crystal  symmetry  case  theory  remark  average electron effective mass [m₀]  expt.
Al1 B1 In5 N7  R3m  -  DFT (PBEsol)  doubtful  0.31  -
Cd1 Mg2 O7 Zn4  R3m  -  DFT (PBEsol)  -  0.16  -
ZnInGaSe3Te  P1  -  hybrid DFT (HSE06)  -  0.16  -
Se2 Sn1 Zn1  P3m1  -  BEEF-vdW  -  0.15  -
ytterbium dibromide (YbBr$_2$)  P$\bar{3}$m1  -  r2SCAN+rVV10  -  0.66  -
anti-Ruddlesden-Popper Sr4Sb2O  I4/mmm  -  TASK  -  0.26  -
RbNaCuP  P21/m  -  DFT (r2SCAN)  -  0.27  -
C$_{14}$H$_8$N$_2$  P2$_1$  pressurized to 1.5 GPa  SCC-DFTB+LJ (tight binding)  doubtful: this method may have relaxed the cell to another structure than the given one  9.03  -
Se2F  C2/m  -  r2SCAN+D3(BJ)  doubtful  1.22  -
Bi4 H4 In4 K1 Rb3  R3m  -  DFT (r2SCAN)  doubtful: the gap is so narrow that the bands may be inverted  0.02  -
S5 Se1 Sn2 Ti1  Cm  -  r2SCAN+rVV10  -  1.15  -
chalcopyrite copper thiogallate  -  uniaxial ε_[110] = -3%, ε$_⊥$ = 0  DFT (PBEsol)  -  0.13  unstrained CuGaS2 (I-42d): electron mass = 0.13 m_e (phase-shift-difference)
SrTiO3  P4mm  on the lattice of BaTiO3  DFT (PBEsol)  -  0.63  SrTiO3 (Pm-3m): electron mass = 1.5 mₑ (a cyclotron mass, at a low temperature, by quantum oscillations, on electron-doped single crystals)
As2 Cs1 K1 Sn2  P3m1  -  DFT (LDA)  -  0.31  -
BaTi2O5  Pnma  +1.6% uniaxial strain along [010], other dimensions held  DFT (PBEsol)  -  1.99  -
Br5 Cs2 Li2 Na1  P1  P1 ordering  TASK  doubtful  0.41  -